Computed values

Task: estimate the a Pourbaix diagram (r2SCAN+rVV10, with tabulated energies of ions and oxides) result for rhombohedral AgSbTe₂.
Answer: largest thermodynamic driving force for aqueous decomposition at pH 13 over the −0.7 to 0.7 V potential window 1.17 eV per atom